Simulation summary

According to r²SCAN+rVV10, K4MnU3S12 in Im-3m has a magnetic moment per atom of 0.2 μB/atom.
According to r2SCAN meta-GGA, WGdBaKO6 in #216 has a magnetic moment per atom of 0.7 μB/atom.
According to r2SCAN meta-GGA, GaPtMg2Ba in #123 has a magnetic moment per atom of 0.2 μB/atom.
At the r2SCAN meta-GGA level, ZnRuFeMo in #216 shows a magnetic moment per atom of 0.0 μB/atom.
At the r²SCAN+U level, MoNpBa2O6 in #12 shows a magnetic moment per atom of 0.0 μB/atom.
According to r2SCAN meta-GGA, IrGdK2O6 in #225 has a magnetic moment per atom of 0.5 μB/atom.
According to r2SCAN meta-GGA, UCe2Ca3N6 in #12 has a magnetic moment per atom of 0.0 μB/atom.
According to r2SCAN meta-GGA, CrPd9Al2 in P4/mmm has a magnetic moment per atom of 0.0 μB/atom.
According to r²SCAN+U, Ce2Br3Cl2 in #12 has a magnetic moment per atom of 0.0 μB/atom.
According to r²SCAN+U, Fe2P5O15 in #7 has a magnetic moment per atom of 0.0 μB/atom.
At the r²SCAN+U level, FeCu2SbO6 in #73 shows a magnetic moment per atom of 0.0 μB/atom.
According to r²SCAN+U, ε-FeO(OH) in Pmn21 has a magnetic moment per atom of 0.0 μB/atom.
At the r2SCAN meta-GGA level, Ir6RuV3 in #11 shows a magnetic moment per atom of 0.1 μB/atom.
At the r2SCAN meta-GGA level, Fe4Ni5Rh4 in I4/m shows a magnetic moment per atom of 1.5 μB/atom.
According to r2SCAN meta-GGA, TaVGaC in P63mc has a magnetic moment per atom of 0.1 μB/atom.
According to r2SCAN meta-GGA, Ti8CuSn2 in C2/m has a magnetic moment per atom of 0.0 μB/atom.
At the r2SCAN meta-GGA level, ScRu2 in Fd-3m shows a magnetic moment per atom of 0.1 μB/atom.
According to r²SCAN+U, Sr2CrOsO6 in R-3 has a magnetic moment per atom of 0.0 μB/atom. When it is measured, the saturation moment per atom is 0.022 μB (polycrystal, 4.5 K, vibrating-sample magnetometry up to 35 T).
According to r2SCAN meta-GGA, NiGa2S4 in C2 has a magnetic moment per atom of 0.0 μB/atom.
According to r2SCAN meta-GGA, Co2Y6Te in #71 has a magnetic moment per atom of 0.0 μB/atom.
At the r2SCAN meta-GGA level, AgPd4V in #47 shows a magnetic moment per atom of 0.0 μB/atom.
At the r2SCAN meta-GGA level, PtCuSr2O6 in #87 shows a magnetic moment per atom of 0.3 μB/atom.
At the r²SCAN+U level, CuSeO4 in C2/c shows a magnetic moment per atom of 0.2 μB/atom.
According to r2SCAN meta-GGA, Y3Sc in Cmcm has a magnetic moment per atom of 0.7 μB/atom.
At the r2SCAN meta-GGA level, InZn5La6 in #65 shows a magnetic moment per atom of 0.0 μB/atom.
According to r2SCAN meta-GGA, NpCdF6 in #148 has a magnetic moment per atom of 0.4 μB/atom.
At the r²SCAN+U+rVV10 level, CrTlK2Cl6 in #14 shows a magnetic moment per atom of 0.0 μB/atom.
At the r2SCAN meta-GGA level, In3Ni12Mo in #123 shows a magnetic moment per atom of 0.1 μB/atom.
According to r2SCAN meta-GGA, SnPd12Mn3 in #123 has a magnetic moment per atom of 0.9 μB/atom.
According to r2SCAN meta-GGA, Rh2Cs3O4 in #63 has a magnetic moment per atom of 0.3 μB/atom.
According to r²SCAN+U, K2CuCr2O8·2H2O in P-1 has a magnetic moment per atom of 0.0 μB/atom.
At the r²SCAN+U level, FrNiVF6 in Imma shows a magnetic moment per atom of 0.0 μB/atom.